According to SevenNet-0 (machine-learned potential), orthorhombic Mn2IrCo2CuAl2 (Fmm2) has a shear sound speed (polycrystalline) of 1.782 km/s and an elastic Debye temperature θ_D of 257.6 K. At the r2SCAN+D3(BJ) level, tetragonal K2UO4 (potassium uranate) (I4/mmm) shows a V/N of 17.5 A^3/atom. Measurements on K2UO4 (I4/mmm) find a volume of 17.62 Å³/atom (diffraction). According to r²SCAN, Ag3AuZn (C2/c) has a calculated energy band gap of 0.00 eV. According to r²SCAN, orthorhombic LaFeSi2 (Cmcm) has a V/N of 18.0 A^3/atom. According to PBEsol, MgSnH6 (R-3) has a bulk elastic modulus of 23 GPa. According to PET-OMAD-S (machine-learned potential), Ga4As3Sb (P-4m2) has a polycrystalline shear modulus in the Voigt-Reuss-Hill approximation of 34.73 GPa, an aggregate Young's modulus Y (VRH) of 86.78 GPa, a C11 of 110.3 GPa, a C12 of 20.72 GPa, a C13 of 42.04 GPa and a C33 of 88.97 GPa. According to PBE0, Ba2BiTaO6 (C2/m) (-1.5% uniaxial strain along [010]) has a calculated direct band gap of 4.199 eV. Experimentally, Ba2BiTaO6 (R-3) has a band gap of 3.2 eV (film, 40 nm, optical absorption). At the rev-vdW-DF2 level, trigonal VInSbF6 (P3) (spin-parallel state) shows a maximum local spin moment of 2.588 μ_B.